First-principles data

MgAu2Bi (P4/mmm, tetragonal), (110) face, 9.7 Å film / DFT-r2SCAN / calculated band-gap energy 0.00 eV
Cu2TaNb3Sb6 (Fmm2) / optB86b-vdW / calculated band-gap energy 0.00 eV
ZrAuGa (Pnma, orthorhombic), (110) face, 6.9 Å film / DFT-HSE06 / calculated band-gap energy 0.00 eV
BaY2S3 (P-3m1, trigonal), (10-10) face, 10.3 Å film / DFT-r2SCAN / calculated band-gap energy 0.00 eV
AuSn3Sb (P21/c, monoclinic), (001) face, 12.0 Å film / HISS / calculated band-gap energy 0.00 eV
CrAsTe (P213, cubic), (001) face, 12.5 Å film / DFT-HSE06 / calculated band-gap energy 0.75 eV
La2Ir2Pt2P3 (I-4m2, tetragonal) / r2SCAN+SOC / calculated band-gap energy 0.00 eV
TaVW4 (P4/mmm, tetragonal), (110) face, 4.4 Å film / DFT-HSE06 / calculated band-gap energy 0.00 eV
HfSnPtS2Se4 (Cm, monoclinic) / r2SCAN+D3(BJ) / calculated band-gap energy 1.08 eV
Cs2CaCl2I2 (I4/mmm, tetragonal), (100) face, 8.1 Å film / PBEsol+D3(BJ) / calculated band-gap energy 3.94 eV
Hf2TaSe4Te2 (C2/m, monoclinic) / r2SCAN+D3(BJ) / calculated band-gap energy 0.00 eV
WMoS4 (Cm, monoclinic) / GW (G0W0 from r2SCAN) / calculated band-gap energy 1.34 eV [experimental value: WMoS4 (alloy, P63/mmc): band gap 1.4 eV (photoluminescence at ambient conditions)]
ZrTi4 (I4/m, tetragonal), (101) face, 10.5 Å film / HSEsol / calculated band-gap energy 0.00 eV
LuScO2 (R-3m, rhombohedral), (11-20) face, 8.6 Å film / DFT-HSE06 / calculated band-gap energy 0.00 eV
Nb4AlB (P4/mcc, tetragonal), (101) face, 5.8 Å film / DFT-HSE06 / calculated band-gap energy 0.00 eV
Hf4TeSe3H4I4 (R3m, rhombohedral) / GW (G0W0 from PBEsol) / calculated band-gap energy 2.58 eV
Ag4SnSe5 (I4/m, tetragonal), (001) face, 10.9 Å film / HISS / calculated band-gap energy 0.00 eV
MnBiS2Br (C2/m, monoclinic), (100) face, 6.2 Å film / HISS (remark: not the ground state) / calculated band-gap energy 1.60 eV
rock-salt SrPo / rev-vdW-DF2 / calculated band-gap energy 1.69 eV
ScGaAl8N10 (Cm) / DFT-r2SCAN / calculated band-gap energy 3.75 eV
BaTiV2O8 (P-3m1, trigonal), (10-10) face, 9.5 Å film / GW (G0W0 from r2SCAN) / calculated band-gap energy 5.66 eV
Hf4IrAu (P4/mmm, tetragonal), (110) face, 9.1 Å film / DFT-HSE06 / calculated band-gap energy 0.00 eV
Ba2SeTe (Pmmn), (001) surface, 9.6 Å film / DFT-r2SCAN / calculated band-gap energy 1.83 eV
NaLi2AgI4 (Aem2) / DFT (LDA) / calculated band-gap energy 2.78 eV
In2Al3P5 (C2, monoclinic), (100) face, 13.3 Å film / DFT-HSE06 / calculated band-gap energy 1.74 eV
EuCd2Sb2 (P-3m1, trigonal) / DFT (LDA) / calculated band-gap energy 0.00 eV [experimental value: band gap 0.52 eV (4 K, infrared transmission edge)]
Ag2S (P212121, orthorhombic), (100) face, 8.8 Å film / DFT-r2SCAN / calculated band-gap energy 1.63 eV [experimental value: bulk Ag2S (α, P21/c): band gap 0.9 eV (bulk, approximate value)]
YNi4Sb2 (P42/mnm) / OFR2 / calculated band-gap energy 0.00 eV
PtGaSi (P4/nmm, tetragonal) / rev-vdW-DF2 / calculated band-gap energy 0.00 eV
Ba3NF3 (P21/m, monoclinic) / DFT-PBEsol / calculated band-gap energy 1.22 eV
BaVS3, (110)-oriented film, about 11 Å thick / SOGGA / calculated band-gap energy 0.00 eV
BaTeO4 (P21/c), (001) surface, 20.3 Å film / DFT-HSE06 / calculated band-gap energy 4.29 eV